{"formula": "ThHfNb2C4 (111) surface", "sg": "P2/m", "xc": "r2SCAN", "work function [eV]": 2.84}
{"formula": "HfSi2O6", "sg": "C2/c", "xc": "r²SCAN+rVV10", "shear modulus [GPa]": 62, "Young's modulus [GPa]": 157}
{"formula": "CsTaWO6", "sg": "Imma", "case": "(011) surface", "xc": "r2SCAN", "surface energy [J/m²]": 1.34}
{"formula": "Gd24YGa7O48", "sg": "Cm", "xc": "HSE06", "calculated band gap with spin-orbit coupling [eV]": 5.20}
{"formula": "Ag2BeSnSe4", "sg": "I-4", "xc": "r²SCAN+rVV10", "energy of formation [eV per atom]": -0.43}
{"formula": "Bi4O7", "sg": "P-1", "xc": "r²SCAN+rVV10", "energy of formation [eV per atom]": -1.26}
{"formula": "Zn17MnW18N36", "sg": "P-3m1", "case": "(10-10) surface", "xc": "r2SCAN", "work function [eV]": 3.77}
{"formula": "NaTiO(AsO4)", "sg": "P21/c", "xc": "HSE06", "calculated band gap [eV]": 4.76}
{"formula": "Mg2Cd3TeS4", "sg": "I-4m2", "xc": "a fit to the RPA's screening (on r²SCAN's bands)", "inverse range of the screening [Å⁻¹]": 1.19}
{"formula": "orthorhombic ZnSnN2", "sg": "Pna21", "case": "(010) surface", "xc": "r²SCAN+rVV10", "semilocal electron affinity [eV]": 5.20, "semilocal ionisation energy [eV]": 5.71}
{"formula": "Li2In2SiS6", "sg": "Cc", "xc": "r2SCAN", "calculated band gap [eV]": 2.65, "observed": "band gap 3.61 eV (powder)"}
{"formula": "Li32Ta31SbO64", "sg": "P-6m2", "xc": "r2SCAN", "density [g/cm³]": 9.47, "energy above competing phases [meV/atom]": 44, "cohesive energy [eV/atom]": 6.30}